DFT results

Crystal, Space group, System, Functional, Remark, Result, lab value
SnMoS4, "P-6m2, no. 187", -, rVV10, doubtful: the gap is so narrow that the bands may be crossed or inverted, calculated smallest direct gap 1.069 eV, -
C5Si, P3m1, -1.5% biaxial strain in the (0001) plane, non-SCC DFTB+LJ (tight binding), -, mean electron effective mass 0.58 electron masses, -
BaTiO3, Pm-3m, on the lattice of SrTiO3, PET-OMAD-S+D3(BJ) (machine-learned potential), without LO-TO splitting, highest zone-center phonon frequency 523 cm⁻¹, "unstrained BaTiO3 (P4mm): highest zone-centre phonon 515 cm⁻¹ (single crystal, Raman)"
ordered Mg0.25Cd0.5Zn0.25Te, "Cm, no. 8", "[100], [010] shear strain component = +4.5%", PBEsol, -, calculated smallest direct gap 1.021 eV, -
Ag2VCrO4, P2/c, -, PBE+U, -, net magnetic moment 0.00 μB per atom, -
SnPtS2Se2, "P-3m1, no. 164", -, SCAN, doubtful: it includes the strain energy of another functional's geometry, formation energy -0.47 eV per atom, -
ZrS2, "Pca21, no. 29", -, PBEsol, -, density 4.421 g/cm³; mean distance to the nearest neighbour 2.515 Å; lattice constant a 6.378 Å; lattice constant b 6.014 Å; lattice constant c 6.085 Å; shortest distance from Zr to another atom 2.470 Å, ZrS2 (phase not stated): density 3.87 g/cm³ (hexagonal)
BaAu2, "P6/mmm, no. 191", -, PBE+D3(BJ), doubtful, density of states within about 0.2 eV of the Fermi level 0.299 states/eV per atom, -
ScIn2N3, "Cmc21, no. 36", -1% [001] uniaxial strain, MACE-MPA-0 (machine-learned potential), -, volume 15.6 Å³ per atom, -
ordered Hf0.25Ti0.75Si, "Pmmm, no. 47", "(010) biaxial strain, ε = +4.5%", LAK, "doubtful: the k-mesh, or the interpolation on it, may be too coarse", density of states within about 0.2 eV of the Fermi level 0.455 states/eV per atom, -
W2MoSi6, "C2/m, no. 12", "(001) biaxial strain, ε = +1.5%", revPBE, -, density of states within about 0.2 eV of the Fermi level 0.095 states/eV per atom, -
PbMgSe2, "P3m1, no. 156", -, PBEsol, -, volume 31.5 Å³ per atom, -
triclinic Mg2B2O5, -, -, r2SCAN, -, calculated smallest direct gap 5.883 eV, -
3R-MoSSe, -, "biaxially strained by +2% in the (0001) plane, cell otherwise fixed", GFN1-xTB (tight binding), doubtful: it relaxed to a cell whose proportions differ from the given one's by over 8%, "hole mass (harmonic mean over directions) 1.195 m_e; energy relative to the unstrained cell 7.924 meV/atom; mean in-plane stress, positive in tension 3.256 GPa", -
L21 NbFe2Al, -, "(001) biaxial strain, ε = +1.5%", PBE, -, "energy relative to the unstrained cell 7.132 meV/atom; mean in-plane stress, positive in tension 6.160 GPa", -
BaSr2TiWO8, R3m, -, PET-OMAD-S (machine-learned potential), -, lowest optical phonon at the zone centre (negative if imaginary) -72.97 cm⁻¹, -
ordered KTa0.5Nb0.5O3, "P4/mmm, no. 123", -, PET-MAD-S 1.6 (machine-learned potential), -, volume 12.8 Å³ per atom, -
antipolar orthorhombic HfO2, -, -, HSE06@PBE, -, calculated smallest direct gap 5.851 eV, "HfO2 (monoclinic, P21/c): smallest direct gap 5.61 eV (powder, 300 K, diffuse reflectance)"
HgSbSeS2, -, "sheet, +3.2% biaxial strain in its plane", PBE+D3(BJ), -, ionization potential 6.03 eV, -
ZrSnS3Se, "P3m1, no. 156", -, PBE+D3(BJ), -, formation energy -1.04 eV per atom, -
AgGa3, Cmmm, -, r2SCAN, -, formation energy 0.11 eV per atom, -
ordered NiGe0.625Si0.375, "Pm, no. 6", "[100], [010] shear strain component = +1.5%", LDA, -, density of states within about 0.4 eV of the Fermi level 0.317 states/eV per atom, -
LiBiSe2, R-3m, -, r2SCAN, -, density 6.414 g/cm³; mean distance to the nearest neighbour 2.867 Å; lattice constant a 4.114 Å; lattice constant c 19.81 Å; mean distance from the Li site to its 6 nearest neighbours 2.841 Å, -
cubic perovskite YAlO3, -, under 7.5 GPa, GW (G0W0@PBE), -, calculated smallest direct gap 5.339 eV, -